Simulation summary

1. ordered Ga₀.₆Al₀.₄As₀.₆Sb₀.₄ in I-4m2, tetragonal: PBE mean atomic volume 26.2 Å3/atom
2. AlSc₃O₆ in R3, rhombohedral: PBE mean atomic volume 11.0 Å3/atom
3. hafnium(IV) oxide in P4₂/nmc, tetragonal, at 5 GPa: r2SCAN mean atomic volume 10.7 Å3/atom; vs measured: HfO2 (P21/c) at ambient pressure: volume = 11.53 Å³/atom (diffraction)
4. SnPb₃Si in R3m, rhombohedral: PBE mean atomic volume 36.8 Å3/atom
5. Bi3AsO7 in P-1, +1% biaxial strain in the (001) plane: SevenNet-l3i5 (machine-learned potential) mean atomic volume 14.8 Å3/atom
6. platinum disulphide in P6₃/mmc, hexagonal: optB88-vdW mean atomic volume 18.8 Å3/atom; vs measured: PtS2 (P-3m1): volume = 18.26 Å³/atom (diffraction)
7. CsMn₂B₂ in I4/mmm, tetragonal: PBE mean atomic volume 19.7 Å3/atom
8. ordered In₀.₂₅Ga₀.₂₅Al₀.₅Sb in Cm, monoclinic, +1% uniaxial strain along [001]: PET-OMat-S (machine-learned potential) mean atomic volume 31.8 Å3/atom